Calculated properties

Q: What does DFT-PBEsol give for Co4CuSe8 [F-43m] (-1% biaxial strain in the (111) plane)?
A: The average volume per atom is 17.8 Å³ per atom.

Q: What does DFT (r2SCAN) give for Al<sub>3</sub>Ru [P6<sub>3</sub>/mmc] (-2% biaxial strain in the (11-20) plane)?
A: The average volume per atom is 14.8 Å³ per atom.

Measurements on C22H14N2 (P21/c) at ambient pressure find a volume of 9.59 Å³/atom (293 K, diffraction).
Task: estimate the BEEF-vdW result for C<sub>22</sub>H<sub>14</sub>N<sub>2</sub> [P2<sub>1</sub>/c] (at 1 GPa).
Answer: average volume per atom 9.5 Å³ per atom

Task: estimate the SevenNet-0 (machine-learned potential) result for Bi<sub>3</sub>Sc<sub>4</sub>Se [Pm-3m] (Immm order with 50% unlike pairs).
Answer: average volume per atom 25.8 Å³ per atom

Task: estimate the DFT (r2SCAN) result for Ga<sub>2</sub>Mn<sub>2</sub>Sc<sub>2</sub>C [C2/m] (at 10 GPa).
Answer: average volume per atom 13.5 Å³ per atom

Q: What does mBEEF give for Al<sub>2</sub>CdTe<sub>4</sub> [P-42m]?
A: The average volume per atom is 33.4 Å³ per atom.

Q: What does DFT-PBEsol give for Cd<sub>6</sub>Hg<sub>2</sub>S<sub>7</sub>Se [P3m1] (+1% biaxial strain in the (11-20) plane)?
A: The average volume per atom is 25.6 Å³ per atom.

Experiment gives C10H12O8 (P-1) at ambient pressure a volume of 9.75 Å³/atom (110 K, diffraction).
Task: estimate the PET-OMat-S+D3(BJ) (machine-learned potential) result for C<sub>10</sub>H<sub>12</sub>O<sub>8</sub> [P-1] (at 6 GPa) (remark: doubtful: it relaxed to a cell whose proportions differ from the given one's by over 8%).
Answer: average volume per atom 7.8 Å³ per atom